Simulation summary

Task: estimate the PBEsol result for BiInRb2Cl6 in Fm-3m, cubic.
Answer: formation energy -1.39 eV/atom

Q: What does HLE17 give for Mn2UGe2 in I4/mmm, tetragonal ((001) in-plane biaxial strain of +3.6%)?
A: The net magnetic moment is 2.10 μB/atom.
In the lab, unstrained Mn2UGe2 (I4/mmm) shows a saturation moment per atom of 1.23 μB (single crystal, pulsed-field magnetisation along the easy c axis).

Task: estimate the PBEsol result for InPd6V in P4/mmm, tetragonal (under 10 GPa pressure).
Answer: volume 14.1 Å³/atom

Q: What does HSE06 give for Zr3Cd2O8 in C2/m, monoclinic ((010) in-plane biaxial strain of +0.5%)?
A: The volume is 14.3 Å³/atom.